DFT results

Within r²SCAN, for the best-conducting or the mean polarisation, Nb4SrO6 in P4/mmm (remark: above a zero of ε1 at 1.09 eV that is too damped to count) is found to have an energy of the lowest plasmon for the best-conducting or the mean polarisation of 13.30 eV.

AlZnYGe2 in P3m1 was studied in r2SCAN, where its volume equals 20.4 Å³/atom.

TiCrLaCaO6 in Pc was studied in r²SCAN+U, where its density equals 5.40 g/cm³ and its energy above competing phases equals 2 meV/atom.

Within r2SCAN, Zn2Mg4La in Pnnm is found to have a net moment of 0.00 μB/atom.

Zn4YCa in Immm (start: PBEsol) was studied in G0W0@PBEsol, where its lifetime of electrons at 2 eV by G0W0 from PBEsol equals 4.2 fs, its inelastic mean free path of electrons at 2 eV by G0W0 from PBEsol equals 2.0 nm, its lifetime of holes at 2 eV by G0W0 from PBEsol equals 2.6 fs, its inelastic mean free path of holes at 2 eV by G0W0 from PBEsol equals 2.0 nm and its inelastic mean free path of electrons at 5 eV by G0W0 from PBEsol equals 0.8 nm.

Within r2SCAN, Ni5Th in P6/mmm is found to have an energy of formation of -0.36 eV/atom. When it is measured, the formation enthalpy is -0.3607 eV/atom (high-temperature direct synthesis calorimetry).

InBaSb(001) surface in Pnma was studied in r²SCAN+rVV10, where its work function equals 3.60 eV.

ScPt2Si in Cmcm was studied in optB86b-vdW, where its net moment equals 0.00 μB/atom.